LDA run on cobalt nickel silicide CoNi2Si6 (Immm, #71), (100) face, d_slab = 5.7 Å (remark: doubtful: it includes the strain energy of another functional's geometry) finished: γ_surf = 1.9 J/m²
PBE run on InTaS2Se2(001) (P2_1/c, #14), d_slab = 12.7 Å finished: electron affinity (EA) = 5.5 eV
r2SCAN run on cubic Laves phase Au2Pb, neutral Pb vacancy (V_Pb), 24-atom simulation cell, Pb-rich chemical potentials (remark: doubtful: it includes the strain energy of another functional's geometry) finished: ΔE_f = 0.7 eV
PBEsol run on Hf6CN5 (P2/m, #10), substitutional Sb impurity at the Hf site (Sb_Hf) (site 2 of 4), dopant: Sb, 16.7% finished: DOS within ~0.4 eV of E_F = 0.271 states/eV per atom
LAK run on ordered Hf0.5Ti0.5S2 (P-3m1, #164), neutral native Hf interstitial (Hf_i), relative to the pure elements, supercell of 24 atoms (remark: doubtful: it includes the strain energy of another functional's geometry) finished: ΔE_f = -1.6 eV
PBEsol run on NaH2As3O9 (P-1, #2), neutral O vacancy (V_O) (site 4 of 9), 30-site supercell finished: average displacement of first-nearest-neighbor atoms away from the defect site = -0.248 angstrom, largest host-atom relaxation distance = 0.456 angstrom
PBE+D3(BJ) run on β-InSe (P6_3/mmc, #194), two-dimensional (2D) nanosheet, 3-layer finished: electron affinity (EA) = 4.7 eV [expt.: InSe (layered, R3m): electron affinity = 4.45 eV (few layers)]
PBE run on PtCoOSe (R3m), (11-20) surface, 6.1 Å film finished: calculated VBM–CBM gap = 0.0 eV
PBE run on rutile GeO2(100), d_slab = 9.0 Å finished: VBM depth below vacuum = 8.3 eV
PBE+U run on Pb3ZrTi2O9 (P4mm), neutral O vacancy (site 6 of 6), 30-atom cell (remark: doubtful) finished: total spin magnetic moment of the cell = 0.223 μB, max. atomic spin moment m_s = 0.638 μB
EAM (force field) run on TaW5 (P2/m), (100) surface, 10.9 Å film finished: γ_surf = 3.2 J/m²
PBEsol run on CaZnO2 (P-4m2), Ga substituting for Zn, 1 in 8 finished: average bond length at the dopant site (4 nearest neighbors) = 1.906 angstrom, atomic volume change ΔΩ/Ω_0 = 10.41 %
PBE run on ordered In0.5Ga0.25Al0.25As0.25P0.75 (Pmm2, #25) finished: transverse elastic wave velocity in the polycrystal = 2.950 km/s, θ_D from elastic constants = 337.6 K
PBEsol run on wurtzite AgBr(11-20), d_slab = 13.1 Å finished: nearest-neighbor distance averaged over all atoms = 2.602 angstrom, separation of the film's two opposite outermost atomic planes = 10.84 angstrom, closest atom–atom distance = 2.581 angstrom
PBE run on A15 V3Si (Pm-3n), As substituting for Si, 25% As (remark: doubtful) finished: DOS within ~0.4 eV of E_F = 1.057 states/eV per atom
RPBE run on monoclinic HfO2(001) (P2_1/c, #14), d_slab = 5.2 Å finished: electron affinity (EA) = 2.4 eV [expt.: HfO2 (phase not stated): electron affinity = 2.7 eV]
PBE run on PtNiGeSi (P21/m), (010) surface, 7.2 Å film finished: DOS within ~0.2 eV of E_F = 0.556 states/eV per atom
HSE03 run on ordered Zn0.5Cd0.5S0.25Se0.25Te0.5 (Pm, #6) finished: calculated VBM–CBM gap = 0.9 eV
PBE run on alpha-Bi2Pd(010) (C2/m, #12), d_slab = 8.5 Å finished: DOS within ~0.2 eV of E_F = 0.489 states/eV per atom
r2SCAN run on orthorhombic NiGe (Pnma), (001) surface, 11.5 Å film finished: γ_surf = 1.6 J/m²
PBEsol run on ScInN2 (I41/amd) finished: static ε_r = 46
PBE run on gallium aluminum arsenide Ga2AlAs3 (Cm, #8), neutral O in an interstitial position (O_i), biaxial ε_∥ = -1.6% in (10-10) ({211} in cubic indices), 24 atoms/cell, μ_i from the pure elements finished: ΔE_f = -1.4 eV
PBEsol run on lithium aluminum silicide LiAlSi (P4/nmm, #129), (001) face, d_slab = 13.2 Å finished: γ_surf = 0.4 J/m²
revPBE run on TaVO5 (Pmn21), (100) surface, 5.6 Å film (remark: doubtful: it includes the strain energy of another functional's geometry) finished: γ_surf = 0.4 J/m²
PBE run on calcium iron phosphide CaFe2P2, slab cut parallel to the (101) plane, ≈7 Å thick, P → Sb substitution at the outermost P sites finished: DOS within ~0.2 eV of E_F = 0.768 states/eV per atom, near-E_F spin polarization = -28.85 %, max. atomic spin moment m_s = 2.070 μB
r2SCAN run on AgCl, (001) film, about 11 Å thick, with Cu for the outermost Ag finished: nearest-neighbor distance averaged over all atoms = 2.472 angstrom, thickness excluding van der Waals radii = 8.145 angstrom, shortest interatomic distance between a substituted site and the remainder of the film = 2.307 angstrom
HSE06 run on Ge2Si(100) (Pmn2_1, #31), H-terminated 4.0 Å slab finished: calculated minimum direct band gap = 2.907 eV
LDA run on Al5P2As3 (I-4m2), (100) surface, 4.0 Å film finished: electron affinity (EA) = 3.8 eV
LDA run on hafnium titanium nitride HfTi2N3 (P-3m1, #164), (10-10) face, d_slab = 5.3 Å (remark: doubtful: the average over energy may be far from the value at the Fermi level itself, and can even change the other way) finished: DOS within ~0.2 eV of E_F = 0.540 states/eV per atom
r2SCAN run on Ti2ZrCN2 (I4mm, #107) finished: volume per atom = 11 Å^3/atom
PET-OMAD-S (machine-learned potential) run on Sn3SeTe2(11-20) (P-3m1, #164), d_slab = 6.7 Å finished: γ_surf = 0.5 J/m²
PBEsol run on niobium molybdenum carbide NbMoC2 (P-3m1, #164) finished: DOS within ~0.4 eV of E_F = 0.603 states/eV per atom